DFT results

r²SCAN gives orthorhombic PtPdV (Cmcm) a cell volume per atom of 14.4 Å^3/atom.

r2SCAN+U predicts that La4Ni4O11 (C2/c) has a cell volume per atom of 12.0 Å^3/atom.

r²SCAN predicts that orthorhombic AlTi2Hf (Cmcm) has a cell volume per atom of 17.8 Å^3/atom.

r2SCAN+D4 predicts that rhombohedral C3O3N3Cl3 (R32) has a cell volume per atom of 16.9 Å^3/atom.

r2SCAN+rVV10 predicts that trigonal BiSeBr (P3m1) has a cell volume per atom of 31.6 Å^3/atom.

r²SCAN predicts that orthorhombic Ni3Li2F12 (Cmm2) has a cell volume per atom of 10.4 Å^3/atom.

r2SCAN+U predicts that monoclinic CrSrTeO6 (Cc) has a cell volume per atom of 13.6 Å^3/atom.

r2SCAN+rVV10 gives hexagonal InFeO3 a cell volume per atom of 11.7 Å^3/atom. In experiments on it, the volume is 11.67 Å³/atom (296 K, diffraction).

r²SCAN gives cubic IrMgSrBaO6 (F-43m) a cell volume per atom of 12.8 Å^3/atom.

r2SCAN+D4 gives monoclinic BiLi5I4 (C2/m) a cell volume per atom of 27.0 Å^3/atom.

r2SCAN+U+rVV10 gives ZnFeInO4 (P2/m) a cell volume per atom of 11.8 Å^3/atom.

GGA-PBE gives cubic PdCs2Br6 (Fm-3m) a cell volume per atom of 37.2 Å^3/atom.

r²SCAN gives Na8Fe2O7 (R-3) a cell volume per atom of 16.5 Å^3/atom. Measurements on Na8Fe2O7 (P21/c) find a volume of 13.60 Å³/atom (diffraction).

r2SCAN+rVV10 gives hexagonal NaCs6SbPo (P-6) a cell volume per atom of 60.1 Å^3/atom.

r²SCAN gives Na4HgTl (Fmmm) a cell volume per atom of 28.6 Å^3/atom.

r²SCAN gives hexagonal TlLa3Ge (P63/mmc) a cell volume per atom of 31.1 Å^3/atom.

GGA-PBE gives hexagonal Li3CsICl3 (P-62c) a cell volume per atom of 34.6 Å^3/atom.

r²SCAN predicts that trigonal Ni2Mg4LiSb3 (P3m1) (nonmagnetic calculation) has a cell volume per atom of 19.7 Å^3/atom.

r²SCAN predicts that rhombohedral BeLi4N2 (R-3m) has a cell volume per atom of 9.2 Å^3/atom.

r2SCAN+rVV10 predicts that monoclinic SnBaS2 (P21/c) has a cell volume per atom of 28.1 Å^3/atom. As measured, it has a volume of 28.57 Å³/atom (diffraction).

r²SCAN predicts that orthorhombic BiSBr (Pnma) has a cell volume per atom of 28.8 Å^3/atom. In experiments on BiSBr (Pnma), the volume is 26.00 Å³/atom (diffraction).

GGA-PBE gives tetragonal Be2Os (I4/mmm) a cell volume per atom of 10.3 Å^3/atom.

r²SCAN predicts that tetragonal Pd2Sb (P4/nmm) (nonmagnetic calculation) has a cell volume per atom of 17.9 Å^3/atom.

r2SCAN+rVV10 predicts that hexagonal Ca2SBr2 (P63/mmc) has a cell volume per atom of 28.1 Å^3/atom.